Calculated properties

| Compound | Symmetry | System | Method | Remark | Result | measured |
|---|---|---|---|---|---|---|
| SnSbAs₂ | Cm, #8 | - | PBEsol+SOC | - | electronic density of states near the Fermi level (within about 0.2 eV) 0.463 states/eV per atom; average band velocity magnitude at EF 9.005 10⁵ m/s | - |
| LaHg₃Al | I4mm, #107 | (001) biaxial strain, ε = -0.5% | GGA-PBEsol | - | electronic density of states near the Fermi level (within about 0.2 eV) 0.424 states/eV per atom; strain energy 0.293 meV per atom; mean in-plane stress (negative in compression) -0.407 GPa | - |
| V₂Ta₃ | R3̄m, #166 | in the unit cell of V₂Mo₃ | GGA-PBEsol | - | electronic density of states near the Fermi level (within about 0.2 eV) 1.259 states/eV per atom; ħω_p (directional average) 6.649 eV; basal-plane Drude plasma energy ħω_p 6.468 eV; unscreened plasma frequency along c 6.999 eV; direction-averaged ρλ 5.471 10⁻¹⁶ Ω m²; ρλ perpendicular to the c-axis 5.766 10⁻¹⁶ Ω m² | - |
| MgRhNiIn | F-43m | - | rVV10 | - | electronic density of states near the Fermi level (within about 0.2 eV) 0.591 states/eV per atom; average band velocity magnitude at EF 4.374 10⁵ m/s | - |
| rock-salt TiC | Fm-3m | +2% uniaxial strain along [111] | WC | - | electronic density of states near the Fermi level (within about 0.2 eV) 0.153 states/eV per atom; average band velocity magnitude at EF 5.435 10⁵ m/s; strain energy 4.626 meV per atom; uniaxial stress (tension positive) 8.409 GPa | - |
| La₄Cu₃Ge | Pmm2, #25 | (001) biaxial strain, ε = +0.8% | GGA-PBEsol | - | electronic density of states near the Fermi level (within about 0.2 eV) 1.123 states/eV per atom; strain energy 0.458 meV per atom; mean in-plane stress (negative in compression) 0.261 GPa | - |
| Hf₂WB₂ | P4/mbm, #127 | - | GGA-PBEsol | - | electronic density of states near the Fermi level (within about 0.2 eV) 0.442 states/eV per atom; isotropic shear modulus μ (Hill approximation) 160.1 GPa; Young's modulus (Voigt–Reuss–Hill average) 389.3 GPa; single-crystal elastic constant C11 424.5 GPa; single-crystal elastic constant C12 139.5 GPa; single-crystal elastic constant C13 133.1 GPa | - |
| Pt₂AgIn | P4/mmm, #123 | - | r²SCAN | - | electronic density of states near the Fermi level (within about 0.2 eV) 0.239 states/eV per atom; average band velocity magnitude at EF 6.263 10⁵ m/s | - |
| Co₂IrSi₃ | P4/mmm, #123 | in the unit cell of Ru₂IrSi₃ | HSE06 | - | electronic density of states near the Fermi level (within about 0.2 eV) 0.240 states/eV per atom; spin polarization P close to the Fermi level 53.64 %; maximum local spin moment 1.357 μB | - |
| Cu2Te2S | C2/m | -1.5% biaxial strain in the (001) plane | r²SCAN | - | electronic density of states near the Fermi level (within about 0.2 eV) 0.440 states/eV per atom; strain energy 1.669 meV per atom; mean in-plane stress (negative in compression) -0.790 GPa | - |
| BaAg₃Si | R3m, #160 | - | LDA | - | electronic density of states near the Fermi level (within about 0.2 eV) 0.355 states/eV per atom | - |
| Cu₃PO₄ | P4̄3m, #215 | - | r²SCAN | - | electronic density of states near the Fermi level (within about 0.2 eV) 0.214 states/eV per atom | - |
| VFePtPd | I4̄m2, #119 | - | PBEsol+SOC | doubtful | electronic density of states near the Fermi level (within about 0.2 eV) 0.972 states/eV per atom; maximum local spin moment 2.589 μB; largest orbital moment magnitude on any atom 0.073 μB | - |
| Pb2ZnSnTe4 | R-3m | - | GGA-PBEsol | - | electronic density of states near the Fermi level (within about 0.2 eV) 0.090 states/eV per atom; isotropic shear modulus μ (Hill approximation) 13.59 GPa; Young's modulus (Voigt–Reuss–Hill average) 37.30 GPa; single-crystal elastic constant C11 61.95 GPa; single-crystal elastic constant C12 43.34 GPa; single-crystal elastic constant C13 39.43 GPa | - |
| Zr₃NbSi₄ | Pm, #6 | - | r²SCAN+SOC | - | electronic density of states near the Fermi level (within about 0.2 eV) 0.390 states/eV per atom | - |
| bcc Mo | - | (111) biaxial strain, ε = +1.6% | GGA-PBEsol | - | electronic density of states near the Fermi level (within about 0.2 eV) 0.623 states/eV per atom; average band velocity magnitude at EF 7.881 10⁵ m/s; ħω_p (directional average) 8.635 eV; basal-plane Drude plasma energy ħω_p 8.642 eV; unscreened plasma frequency along c 8.621 eV; direction-averaged ρλ 6.005 10⁻¹⁶ Ω m² | Mo (Im-3m): product of resistivity and mean free path = 6.2 10⁻¹⁶ Ω m² (film, 295 K, by Fuchs' model, Fuchs-Sondheimer fit of resistivity against thickness); unstrained Mo (Im-3m): plasma energy = 7.46 eV (Drude fit by eye to infrared optical constants), plasma energy = 7.5 eV |
| WZrTa₂Ge₂ | I4mm, #107 | in the unit cell of HfZrTa₂Ge₂ | HSE06 | - | electronic density of states near the Fermi level (within about 0.2 eV) 0.470 states/eV per atom | - |
| Ta₂Nb₃VC₃ | P3m1, #156 | - | LDA | - | electronic density of states near the Fermi level (within about 0.2 eV) 0.412 states/eV per atom | - |
| Pd₄AuGaP | P4/mmm, #123 | - | r²SCAN | doubtful | electronic density of states near the Fermi level (within about 0.2 eV) 0.365 states/eV per atom | - |
| ordered TaSi₁.₅Ge₂.₅ | R3m, #160 | - | r²SCAN | - | electronic density of states near the Fermi level (within about 0.2 eV) 0.509 states/eV per atom | - |
| WC-type MoC | - | - | HSE03 | - | electronic density of states near the Fermi level (within about 0.2 eV) 0.169 states/eV per atom; average band velocity magnitude at EF 6.164 10⁵ m/s | - |
| CaAg₂Ga₃ | P6/mmm, #191 | in the unit cell of CaPd₂Ga₃ | r²SCAN+SOC | - | electronic density of states near the Fermi level (within about 0.2 eV) 0.226 states/eV per atom | - |
| AgCo2Al3 | P4/mmm | - | MS-PBEl | - | electronic density of states near the Fermi level (within about 0.2 eV) 0.465 states/eV per atom | - |
| ordered Ta₀.₅Nb₀.₅P | Pmm2, #25 | - | LDA | - | electronic density of states near the Fermi level (within about 0.2 eV) 0.111 states/eV per atom | - |